HSE06 run on Ga2Se3S2 [Cm, No. 8] finished: volume = 24.4 Å³/atom
r2SCAN run on Ag2Sb2MnTe6 [C2/m, No. 12] finished: volume = 28.9 Å³/atom
PBEsol run on TaRuCu4 [F-43m] finished: volume = 12.4 Å³/atom
PBEsol run on B1 yttrium mononitride finished: volume = 14.3 Å³/atom; vs experimental value: volume 14.50 Å³/atom (diffraction)
PET-MAD-S 1.6 (machine-learned potential) run on HfAl2F8 [C2/m, No. 12] finished: volume = 13.1 Å³/atom
PBEsol run on WNi8 [I4/mmm, No. 139], under uniaxial strain of -2.4% in the [100] direction finished: volume = 10.7 Å³/atom
EAM (force field) run on Fe7Co [Fm-3m, No. 225] finished: volume = 11.7 Å³/atom
PBEsol run on Sr2AuPd3Ga4 [P-4m2, No. 115] finished: volume = 20.0 Å³/atom
r2SCAN run on MoRu5 [Cmmm, No. 65] finished: volume = 13.9 Å³/atom
HISS run on TaW3Cu2 [Cmmm, No. 65] finished: volume = 15.0 Å³/atom
PBEsol run on Zn7CuO8 [P4/mmm, No. 123], biaxially strained by +1% in the (110) plane finished: volume = 9.7 Å³/atom
MACE-MPA-0 (machine-learned potential) run on SrHfSb2 [R-3m, No. 166] finished: volume = 30.3 Å³/atom
r2SCAN run on TiCo4Al3 [P4/mmm, No. 123], biaxially strained by +1.2% in the (110) plane finished: volume = 11.8 Å³/atom
PBEsol+SOC run on Hg5Al2 [I4/mmm], at 2.5 GPa finished: volume = 19.7 Å³/atom
BEEF-vdW run on MoRu8 [I4/mmm, No. 139] finished: volume = 14.2 Å³/atom
PBEsol run on Sr2SnH8 [C2/m], +1% biaxial strain in the (001) plane finished: volume = 14.4 Å³/atom
r2SCAN run on Rb2NbBr4I2 [I4/mmm, No. 139] finished: volume = 36.5 Å³/atom
MACE-MPA-0+D3(BJ) (machine-learned potential) run on InSeCl7 [P1], at 3 GPa finished: volume = 24.8 Å³/atom
MACE-MPA-0 (machine-learned potential) run on Au3Mg [I4/mmm, No. 139] finished: volume = 17.8 Å³/atom; vs experimental value: Au3Mg (Cmcm): volume 16.92 Å³/atom (diffraction)
PBEsol run on BaCuSeF [P4/nmm, No. 129] finished: volume = 19.8 Å³/atom
PET-OMat-S (machine-learned potential) run on V6MnCo [Cmmm, No. 65], biaxially strained by -0.75% in the (010) plane finished: volume = 12.4 Å³/atom
PET-OMAD-S (machine-learned potential) run on Ge2SnS3 [P-3m1, No. 164] finished: volume = 20.5 Å³/atom
optPBE-vdW run on LaNiO2 [P4/mmm] (remark: doubtful) finished: volume = 13.3 Å³/atom
r2SCAN run on TiRuSi [Pnma, No. 62] finished: volume = 14.5 Å³/atom; vs experimental value: TiRuSi (Ima2): volume 14.16 Å³/atom (diffraction)
r2SCAN+rVV10 run on Pb3STeSe [C2/m, No. 12], biaxially strained by -1.2% in the (100) plane finished: volume = 29.3 Å³/atom
r2SCAN+rVV10 run on Sc2SeTe2 [R3m, No. 160] finished: volume = 28.0 Å³/atom
MACE-MPA-0 (machine-learned potential) run on SrPtPb6 [P4/mmm, No. 123] finished: volume = 32.5 Å³/atom
PBEsol run on W3GaC2 [P6_3/mmc, No. 194] finished: volume = 12.2 Å³/atom
vdW-DF3-opt2 run on BaLaTi2C5 [P4/mmm] finished: volume = 15.6 Å³/atom
r2SCAN run on Ti7Ni [I4/mmm, No. 139] finished: volume = 16.1 Å³/atom
MACE-MPA-0 (machine-learned potential) run on Co2Ag2GaSb [P-6m2, No. 187] finished: volume = 15.5 Å³/atom
r2SCAN run on Ba2GaNbO6 [P4/mmm] finished: volume = 13.3 Å³/atom